Simulation summary

At the r2SCAN+rVV10 level, double perovskite Ba₂LuBiO₆ shows a net spin moment of 0.00 μB per atom.
At the DFT-r2SCAN level, perovskite LiNiH₃ shows a ρph(300 K) along the best-conducting direction (r2SCAN) of 3.60 μΩ-cm, a ratio of the largest to the smallest principal resistivity calculated with r2SCAN of 1, an electrical resistivity due to phonon scattering at 77 K, calculated with Ziman's formula and the r2SCAN functional of 0.12 μΩ-cm, a r2SCAN relative temperature coefficient of the electron-phonon resistivity, d(ln ρ)/dT, at 300 K of 0.667 % per K, a Drude relaxation time at 300 K (r2SCAN) of 34.6 fs and a r2SCAN plasma frequency of 6.27 eV.
At the r2SCAN+rVV10 level, HgWO₄ (mercury tungstate) (P2/c, no. 13) shows an average volume per atom of 12.9 Å³ per atom. Experimentally, HgWO4 (C2/c) has a volume of 13.47 Å³/atom (295 K, diffraction).
According to DFT-r2SCAN, NbO-type molybdenum mononitride has an average volume per atom of 11.4 Å³ per atom. Experiment gives MoN (P63mc) a volume of 10.01 Å³/atom (diffraction).
At the DFT-r2SCAN level, CdZn₂ (Fd3̄m, no. 227) shows a net spin moment of 0.00 μB per atom.
According to DFT-r2SCAN, RbMnSe2 (I-4m2) has a net spin moment of 1.00 μB per atom.
At the DFT-r2SCAN level, Ba₃LuSb₂O₉ (I4/mmm, no. 139) shows a density ρ of 7.27 g/cc, a signed distance to the hull of all other phases (positive above) of 23 meV per atom and a cohesive energy of the solid of 5.44 eV/atom.
According to DFT-r2SCAN, Na₂ScIO₆ (R3̄, no. 148) has an ε(0) of 19.9.
At the DFT-r2SCAN level, CaBeF₄ (calcium fluoroberyllate) (I4₁/a, no. 88) shows a modulus of elasticity in shear of 45.8 GPa and a Young's modulus of 118 GPa.
According to r2SCAN+rVV10, Sr₂As (R3̄m, no. 166) has a density ρ of 3.13 g/cc, a cohesive energy of the solid of 3.35 eV/atom and a density of states at the Fermi level of 0.522 per eV per atom.
According to Boltzmann equation in r2SCAN, Li₂CeN₂ (P3̄m1, no. 164) (temperature: 300) has an isotropic average of the lattice thermal conductivity at 300 K at the r2SCAN level of 7.44 W m-1 K-1, a lattice contribution to the thermal conductivity along the least conducting axis at 300 K, calculated by solving the BTE with the r²SCAN functional of 5.56 W m-1 K-1, a κph anisotropy ratio (max/min, 300 K, r2SCAN-BTE) of 1.51, a mean phonon Γ/ω (r2SCAN, 300 K) of 5.1 % and a relative coherence contribution to the lattice thermal conductivity at 300 K (BTE, r2SCAN) of 5 %.
At the DFT-HSE06 level, KGeBrCl2 (Pnma) shows a calculated smallest direct gap of 4.01 eV.